Calculated properties

Formula  Space group  System  experiment  Theory  Remark  Calculated band gap [eV]
Mg2Zn3SSe4  #160  (11-20) surface, 6.0 Å thin film  -  HISS  -  3.7
Rb2Au2SeTe  #38  (010) surface, 14.0 Å thin film  -  HSE06 hybrid DFT  doubtful: the cells may differ in a second way, such as a distortion that only some of them made, so their differences needn't come from the stated change  2.6
Ta2VC2  -  film, in (11-20) orientation,, slab thickness of about 9 Å, indexed in the ordered cell, Ta atoms nearest the surface replaced with Ti  -  HSE06 hybrid DFT  -  0.0
VCr2Co5  I4/mmm  -  -  DFT (PBEsol)  -  0.0
Cu5Ge  #65  (100) surface, 3.6 Å thin film  -  HSE06 hybrid DFT  -  0.0
Cd2ZnS3  #31  (100) surface, 8.0 Å thin film  -  HSE03  -  2.7
2H-cadmium iodide  -  two-dimensional (2D) nanosheet, 4-layer  CdI2 (P-3m1): band gap 3.48 eV (an indirect gap, at 77 K, by optical absorption, on a single crystal)  LDA+SOC  -  1.8
BaSr2In3  #123  (101) surface, 7.7 Å thin film  -  r²SCAN+SOC  -  0.0
B2 RhGa  -  (110) surface, 6.4 Å thin film  -  PBEsol+DMFT  -  0.0
Mg3RhAg2  P-3m1  (10-10) surface, 7.8 Å film  -  r²SCAN+D3(BJ)-ATM  -  0.0
HgZn4S2Te3  #160  -  -  HSE06 hybrid DFT  -  0.3
Sr4Ag4Te3SBr4  #107  -  -  HSE06 hybrid DFT  -  1.8
Au2Sn3  #167  -  -  HISS  -  0.0
Zn3SSe2  #9  (010) surface, 5.9 Å thin film  -  HISS  -  3.5
TaPt3Ni  #15  (110) surface, 8.5 Å thin film  -  DFT (PBEsol)  -  0.0
Pd5Ni4  #71  -  -  PBEsol+DMFT  -  0.0
ZnIn2SeS3  #8  -  -  HSE06 hybrid DFT  -  2.3
PtSn2Nb2S10  #8  two-dimensional (2D) nanosheet, 2-layer  -  r²SCAN+D3(BJ)  doubtful: the gap is so narrow that the bands may be crossed or inverted  0.1
Y2Ni3  Cmce  -  -  HSE06 hybrid DFT  -  0.0
Au4CuGa  #65  -  -  r2SCAN meta-GGA  -  0.0
CaAl2Te4  #125  (100) surface, 12.0 Å thin film  -  HSE06 hybrid DFT  -  2.4
Zn5S3Se2  #44  -  -  HSE06 hybrid DFT  -  2.9
Al2InSi3C3N3  #157  -  -  PBE0  -  4.8
A-lanthanum oxide  -  (10-11) surface, 11.8 Å thin film  bulk La2O3 (hexagonal, P-3m1): band gap 5.8 eV  DFT (PBEsol)  -  1.1
Al8P5As3  #6  -  -  HSE06 hybrid DFT  -  2.0
Cu2ZnIn2Se2S3  Cm  -  -  AM05  -  0.0
SrSnS2  Pmn21  (010) surface, 11.8 Å film  -  GW (G0W0 from r²SCAN)  -  1.3
Nb2Cu  -  film, in (001) orientation,, slab thickness of about 9 Å  -  HISS  -  0.0
PbGaF5  #15  -  -  HSE06 hybrid DFT  -  5.7
3R-copper scandium oxide  -  -  optical gap 3.88 eV (3-layer polytype, powder, UV-vis absorption spectra)  DD-RSH-CAM  -  4.7
SrAgCu2  R3m  (11-20) surface, 8.6 Å film  -  DFT (PBEsol)  -  0.0
Fe2PdNi6  -  film, in (001) orientation,, approximately 7 Å thick, indexed in the unit cell of the ordered structure  -  HSE06 hybrid DFT  -  0.0